Q: What does rigid-ion Morse (force field) give for tetragonal germanium oxide (-1% uniaxial strain along [001])?
A: The strain energy is 1.410 meV/atom and the uniaxial normal stress (compression negative) is -4.842 GPa.

Task: estimate the GGA-PBEsol result for C1 Pb3 in P-4m2.
Answer: V/N 26.9 Å³/atom

Q: What does SevenNet-l3i5 (machine-learned potential) give for Pb6 S1 Se5 in C2/m (at 4 GPa)?
A: The V/N is 27.5 Å³/atom.

Task: estimate the PET-OMat-S (machine-learned potential) result for Ge1 N4 Sn2 in P2_1/m.
Answer: V/N 15.6 Å³/atom

Q: What does HSE06@PBE give for Be1 K1 Sb1 in P6_3mc?
A: The calculated lowest direct bandgap is 1.177 eV.

Q: What does GGA-PBEsol give for HfNbTi2O8 in Cm (-1.6% biaxial strain in the (100) plane)?
A: The strain energy is 5.612 meV/atom and the mean in-plane normal stress in the tension-positive convention is -4.116 GPa.

Q: What does LAK give for ordered Sc0.75Ga0.25N in R-3m?
A: The calculated lowest direct bandgap is 2.178 eV.

Task: estimate the GGA-PBE result for ordered PbHf0.5Ti0.5O3 in Fm-3m.
Answer: directionally averaged hole effective mass (harmonic mean) 0.453 m_e

Task: estimate the GGA-PBEsol result for As1 P1 Rb2 V1 in Immm (at 3 GPa).
Answer: calculated Eg 0.00 eV

Q: What does GGA-PBEsol give for S in P3221 (remark: doubtful)?
A: The a-axis length is 4.356 Å.

Task: estimate the GGA-PBEsol result for NaLiB2F8 in Amm2 (-1% biaxial strain in the (010) plane).
Answer: V/N 11.2 Å³/atom

Q: What does GGA-PBEsol give for a 2D sheet of Hf1 P1 Te2 Ti1?
A: The electronic DOS in a window of about ±0.2 eV centered on the Fermi energy is 0.444 states/eV per atom.

Q: What does PET-OMAD-S (machine-learned potential) give for La2 Na2 O10 Ti3 in I4/mmm (at 2 GPa)?
A: The V/N is 12.2 Å³/atom.
In experiments on La2 Na2 O10 Ti3 (I4/mmm) at ambient pressure, the volume is 12.36 Å³/atom (diffraction).

Task: estimate the GGA-PBEsol result for ordered Ta1.5Nb0.5S5 in P4mm (at 4 GPa).
Answer: electronic DOS in a window of about ±0.4 eV centered on the Fermi energy 0.417 states/eV per atom

Task: estimate the r2SCAN+rVV10 result for ordered Hf0.75Ti0.25S2 in P-3m1 (remark: doubtful).
Answer: CBM effective mass 1.15 m_e

Task: estimate the GGA-PBE result for Ni1 Pd1 in R-3m (started as R-3m).
Answer: formation enthalpy 0.05 eV atom⁻¹

Task: estimate the SCAN result for Sn1 Ta2 Zn1 in Pmmm (+0.8% biaxial strain in the (001) plane) (remark: doubtful).
Answer: average vF 4.718 10⁵ m/s

Q: What does SevenNet-0 (machine-learned potential) give for ordered Ga0.4Al0.6As0.8P0.2 in R3m?
A: The frequency of the lowest Γ-point optical mode (negative values denote imaginary frequencies) is 48.31 cm^-1.

Task: estimate the LDA (VWN) result for Co3 Pd1 in R-3m (-3% biaxial strain in the (0001) plane).
Answer: magnetic moment per atom 1.30 Bohr magnetons per atom

Q: What does LDA give for GeIn2Sb2Te7 in P3m1?
A: The formation enthalpy is -0.17 eV atom⁻¹.

Task: estimate the vdW-DF result for Pt2 V1 in Immm (on the lattice of VNi2).
Answer: electronic DOS in a window of about ±0.2 eV centered on the Fermi energy 0.493 states/eV per atom and average vF 6.151 10⁵ m/s

Task: estimate the GGA-PBEsol result for ZrNbN2 in P4/mmm.
Answer: V/N 11.1 Å³/atom

Task: estimate the PET-OMAD-S (machine-learned potential) result for GeSi7 in Cmm2.
Answer: frequency of the lowest Γ-point optical mode (negative values denote imaginary frequencies) 92.50 cm^-1

Task: estimate the r2SCAN+rVV10 result for Ta2Mo2SeTe7 in Pm (+2.25% biaxial strain in the (001) plane, other dimensions held).
Answer: calculated Eg 0.00 eV

Q: What does PW91 give for Fe1 Ni1 in C2/m (-3% uniaxial strain along [010])?
A: The calculated Eg is 0.00 eV.

Task: estimate the BLYP result for InGaS3 in R-3.
Answer: formation enthalpy -0.47 eV atom⁻¹

Task: estimate the PET-OMat-S (machine-learned potential) result for MgNb3 in Pm-3n (+1% biaxial strain in the (001) plane).
Answer: strain energy 1.034 meV/atom and mean in-plane normal stress in the tension-positive convention 0.973 GPa

Task: estimate the GGA-PBEsol result for nickel monoantimonide in Fm-3m.
Answer: formation enthalpy -0.03 eV atom⁻¹
In the lab, NiSb (γ, P63/mmc) shows a formation enthalpy of -0.343 eV/atom.

Q: What does optB88-vdW give for distorted 1T-niobium(IV) telluride (at 3 GPa)?
A: The N(EF) is 0.400 states/eV per atom.

Task: estimate the GGA-PBEsol result for Fe1 O12 Pb4 Ru1 Ta2 in I4/mmm (-3% uniaxial strain along [100], other dimensions held).
Answer: electronic DOS in a window of about ±0.4 eV centered on the Fermi energy 0.184 states/eV per atom, spin polarization around the Fermi energy -50.11 %, max. atomic spin moment ms 3.425 μB, strain energy 11.19 meV/atom and uniaxial normal stress (compression negative) -9.637 GPa

Q: What does PBE+D3(BJ) give for Ga3 In9 S5 Se6 Te1 in P31m?
A: The V/N is 27.6 Å³/atom.

Q: What does PBE+D3(BJ) give for tin(IV) selenide in Ibam?
A: The CBM effective mass is 0.46 m_e.
Experimentally, SnSe2 (P-3m1) has an electron mass of 0.4 m_e (single crystal, effective mass, n-type, uncertainty 0.2).